{"compound": "Na3SbAs2Br2", "space_group": "Fmm2, orthorhombic", "method": "PBEsol+D3(BJ)", "remark": "doubtful", "D(E) averaged from about 0.2 eV below to about 0.2 eV above EF [states/eV per atom]": 0.374}
{"compound": "MnVO3", "space_group": "R-3, rhombohedral", "method": "DFT (PBE)", "a [Å]": 5.026, "lattice parameter c [Å]": 14.19, "ρ_calc [g/cm^3]": 4.938, "⟨dNN⟩ [Å]": 1.920, "minimum distance from Mn to its nearest neighbors [Å]": 2.037, "d_max from Mn to its first coordination shell [Å]": 2.216}
{"compound": "Al2PAs", "space_group": "Pm, monoclinic", "system": "lattice parameters set to Ga2PAs values", "method": "PBE0", "computed lowest direct band-gap energy E_dir [eV]": 2.698}
{"compound": "TaNbN2", "space_group": "P-6m2, hexagonal", "method": "PET-OMat-S (machine-learned potential)", "elastic stiffness constant C44 [GPa]": 190.9, "VRH Poisson's ratio": 0.231, "aggregate compressional wave velocity VP [km s⁻¹]": 7.371, "shear sound speed (polycrystalline) [km s⁻¹]": 4.360, "θD^el [K]": 646.0}
{"compound": "BaLuMn2O5", "space_group": "P4/nmm, tetragonal", "method": "PBE+U", "magnetic moment [Bohr magnetons per atom]": 0.00}
{"compound": "Rb3VTi7O17", "space_group": "Cm, monoclinic", "method": "PBE+U", "volume [Å3/atom]": 13.6}
{"compound": "1T-PtSe2", "space_group": "P-3m1, trigonal", "method": "DFT-LDA", "volume [Å3/atom]": 19.8, "observed": "volume = 20.18 Å³/atom (diffraction)"}
{"compound": "CsY2CAs", "space_group": "P4mm, tetragonal", "system": "ε_biax = -1% in the (001) plane", "method": "DFT (PBE)", "volume [Å3/atom]": 34.6}
{"compound": "ZnGeO3 ilmenite", "system": "(10-10) plane strained biaxially by +1%, remaining dimensions unchanged", "method": "rigid-ion Morse (force field)", "energy difference ΔE with respect to the unstrained lattice [meV atom⁻¹]": 2.572, "average in-plane normal stress (+ tensile, − compressive) [GPa]": 4.110}
{"compound": "Sc7AlN8", "space_group": "C2/m", "system": "-1.2% uniaxial strain along [100]", "method": "DFT (PBEsol)", "d_max from Sc to its first coordination shell [Å]": 2.265, "average lateral strain [%]": 0.271}
{"compound": "Co2PAs2Cl", "space_group": "P21", "method": "DFT (PBE)", "remark": "doubtful: the average over energy may be far from the value at the Fermi level itself, and can even change the other way", "D(E) averaged from about 0.4 eV below to about 0.4 eV above EF [states/eV per atom]": 0.338}
{"compound": "Sr2RuNbO6", "space_group": "I4/m, tetragonal", "method": "DFT (PBE)", "magnetic moment [Bohr magnetons per atom]": 0.10}
{"compound": "Mg2CdZnO4", "space_group": "C2/m, monoclinic", "system": "ε_biax = -2% in the (100) plane", "method": "DFT (PBEsol)", "energy difference ΔE with respect to the unstrained lattice [meV atom⁻¹]": 8.113, "average in-plane normal stress (+ tensile, − compressive) [GPa]": -6.341}
{"compound": "Al4PAs2Sb", "space_group": "Amm2", "method": "PBEsol+D3(BJ)", "computed lowest direct band-gap energy E_dir [eV]": 0.639}
{"compound": "In3Al2GaP3As3", "space_group": "Cm, monoclinic", "system": "-3% strain along [001], no Poisson relaxation", "method": "GLLB-SC", "hole eff. mass (directional harmonic avg.) [m_e]": 0.245}
{"compound": "nitratine (NaNO3)", "space_group": "R-3c", "system": "at 8 GPa", "method": "PET-OMat-S (machine-learned potential)", "volume [Å3/atom]": 10.8, "observed": "NaNO3 (R-3c) at ambient pressure: volume = 12.48 Å³/atom (293 K, diffraction)"}